Calculated properties

At the WC level, the (101) surface of Ta2Si (space group I4/mcm) (9.8 Å film) shows a DOS near EF (about ±0.2 eV) of 0.842 states/eV per atom.

At the PBE level, the point defect Cu_Pt (next to 3 Ni and 9 Pt) in Co3Pt3Ni2 (space group #160) (Cu doping level: 8.33%) shows a DOS near EF (about ±0.4 eV) of 1.227 states/eV per atom, a spin polarisation in the vicinity of the Fermi level of -60.06 %, a net spin magnetisation per cell of 29.15 μB and a maximum site-projected spin moment of 1.972 μB.

At the PBE level, a (110) slab of thortveitite (scandium disilicate) (space group #12) (film thickness 10.3 Å) shows a surface energy per unit area of 0.79 J m⁻².

According to PBEsol, the (0001) surface of MoPb2 (space group P6222) (7.6 Å film) has an E_vac − EF of 4.21 eV.

According to r2SCAN, a (110) slab of Ni2Si (dinickel silicide) (space group #225) (film thickness 13.2 Å) has a DOS near EF (about ±0.2 eV) of 0.531 states/eV per atom.

At the LDA level, WMoS4 (space group Pmmn) (remark: doubtful: it includes the strain energy of another functional's geometry) shows a ΔHf of -1.06 eV/atom.

According to r2SCAN, a neutral Ta-on-Si antisite (site 4 of 4) in TaSi2C3 (space group P3m1) (48-atom cell, from the pure elements) has a defect formation enthalpy ΔHf of 0.54 eV.

At the optB86b-vdW level, the point defect S_i^× in ordered PbS0.5Se0.5 (space group #166) (vs. pure elements, 28 atoms/cell) (remark: doubtful: it includes the strain energy of another functional's geometry) shows a defect formation enthalpy ΔHf of 1.51 eV.

According to PBEsol, Lu2IrAgBi2 (space group #160) has a DOS near EF (about ±0.4 eV) of 0.143 states/eV per atom.

According to HSE06, a (11-20) slab of ordered Si0.5Ge0.25Sn0.25 (space group #160) (d_slab = 8.2 Å, hydrogen termination) has a theoretical smallest valence-to-conduction band gap at the same k-point of 1.831 eV.

According to PBEsol, the point defect v_P^× in GaAlNP (space group #25) (vs. pure elements, 32 atoms/cell) has a defect formation enthalpy ΔHf of 1.28 eV.

At the r2SCAN level, ordered Sc0.5In0.5N (space group #166) shows a hole effective mass (harmonic mean over directions) of 0.426 m₀.

At the PBEsol level, a neutral Si vacancy in C54 TiSi2 (space group Fddd) (36-atom cell, Si-rich) shows a defect formation enthalpy ΔHf of 2.85 eV.

According to PBE, a (10-10) film of TaN (about 8 Å thick, with W for the outermost Ta) has a mean distance to the closest neighbouring atom of 2.077 angstrom, a vertical distance between the top and bottom atoms of 5.555 angstrom and a separation between a replacement atom and the closest atom in the rest of the thin film of 2.050 angstrom.

According to PBE, a (010) slab of AgCuS (silver copper sulfide) (space group #63) (film thickness 10.3 Å) has an electron affinity χ of 4.33 eV.

At the PBEsol level, a (100) slab of FeCo4 (space group #12) (film thickness 10.7 Å) shows a net magnetic moment μ of 1.85 μ_B/atom.

According to HSE06@PBE, a free-standing 2D crystal of CdCl2-type magnesium chloride (layer count 2) has a theoretical smallest valence-to-conduction band gap at the same k-point of 7.334 eV. As measured, bulk MgCl2 (R-3m) has a band gap of 9.2 eV.

According to PBE, a (100) slab of Ga3PSb2 (space group #119) (film thickness 4.2 Å) has a theoretical band gap of 0.59 eV.

At the PBEsol level, BC2N (space group Pmm2) shows a lattice parameter a of 2.525 angstrom, a length of lattice vector b of 2.550 angstrom and a length of lattice vector c of 3.627 angstrom.

At the MACE-MPA-0 (machine-learned potential) level, ordered InAl0.5Ga0.5O3 (space group #146) shows a GH of 79.49 GPa, a Young's modulus (Voigt–Reuss–Hill average) of 207.9 GPa, an ω_max(Γ) of the simulation cell of 628.9 cm-1, an excess enthalpy over a mechanical mixture of R32 InGaO3 and R32 InAlO3 of -1.653 meV atom⁻¹, a VRH Poisson's ratio of 0.307 and an aggregate compressional wave velocity VP of 6.752 km/s.

At the r²SCAN+D3(BJ)-ATM level, a neutral Th vacancy in ThRu3B2 (space group P6/mmm) (36-atom cell) shows a DOS near EF (about ±0.4 eV) of 0.626 states/eV per atom.

According to PBEsol, a (010) slab of TiMoP2 (space group #44) (film thickness 6.6 Å) has an E_vac − EF of 4.46 eV.

At the r²SCAN+rVV10 level, the point defect v_Sn^× (site 1 of 3) in ordered Si0.5Sn0.5 (space group #44) (silicon-rich, 30 atoms/cell) (remark: doubtful: it includes the strain energy of another functional's geometry) shows a defect formation enthalpy ΔHf of 1.50 eV.

According to PBEsol, YCo4Si (space group #187) has a DOS near EF (about ±0.4 eV) of 1.152 states/eV per atom, a spin polarisation in the vicinity of the Fermi level of -54.09 % and a maximum site-projected spin moment of 1.472 μB. In experiments on YCo4Si (hexagonal CaCu5-type, P6/mmm), the ordered moment is 0.56 μB (for Co, 5 K, powder neutron diffraction).

According to SevenNet-0 (machine-learned potential), the (010) surface of YNbO4 (space group P2/c) (10.8 Å film) has a surface energy per unit area of 1.07 J m⁻².

According to HSE06, the point defect Fe_Ti in Li2TiF6 (lithium hexafluorotitanate) (space group #136) (site fraction 1/4) (remark: doubtful) has a theoretical widest gap in the density of states around EF of 2.158 eV.

According to PBE, a (10-10) slab of TiN (titanium nitride) (space group #194) (film thickness 7.6 Å) has a DOS near EF (about ±0.2 eV) of 0.387 states/eV per atom.

According to PBE, CuRh2O4 (space group Fd-3m) has a net magnetic moment μ of 0.12 μ_B/atom.

According to PBE, the (001) surface of La2CdSnO6 (space group P21/c) (9.0 Å film) has an electron affinity χ of 3.44 eV.

According to PBEsol, a (100) slab of In2AlP2Sb (space group #44) (film thickness 4.2 Å) has a surface energy per unit area of 0.52 J m⁻².

At the MACE-MPA-0 (machine-learned potential) level, a (100) slab of ordered CdSe0.8Te0.2 (space group #119) (film thickness 4.5 Å) shows a surface energy per unit area of 0.19 J m⁻².

At the PBE level, the (11-20) surface of InGa2As3 (space group P3m1) (4.2 Å film) shows a surface energy per unit area of 0.39 J m⁻².